{"formula": "SrCoGe", "sg": "I4_1md", "xc": "r2SCAN meta-GGA", "E_form [eV atom⁻¹]": -0.23}
{"formula": "calcium magnesium oxide", "sg": "R-3m", "xc": "r2SCAN meta-GGA", "atomic volume [A^3/atom]": 11.5}
{"formula": "Ga3Bi5", "sg": "P2_1/m", "xc": "r2SCAN+rVV10", "atomic volume [A^3/atom]": 29.1}
{"formula": "CrB", "sg": "Pnma", "xc": "r2SCAN meta-GGA", "atomic volume [A^3/atom]": 8.4, "expt.": "CrB (Cmcm): volume 8.55 Å³/atom (diffraction)"}
{"formula": "CrNi2Ga2", "sg": "Pmma", "xc": "r2SCAN meta-GGA", "mass density [g/cm3]": 7.61, "energy above the lowest-energy combination of other phases [meV per atom]": 93, "atomization energy per atom [eV atom⁻¹]": 3.92, "N(EF) [per eV per atom]": 0.55}
{"formula": "BeCdSn2As4", "sg": "I-42m", "xc": "HSE06 hybrid DFT", "theoretical band-gap energy [eV]": 0.67}
{"formula": "MgBe(SeO4)2", "sg": "P-4", "xc": "r2SCAN meta-GGA", "net magnetic moment μ [μB per atom]": 0.00}
{"formula": "Sc2GeSe5", "sg": "P-1", "xc": "r2SCAN+rVV10", "E_form [eV atom⁻¹]": -1.33}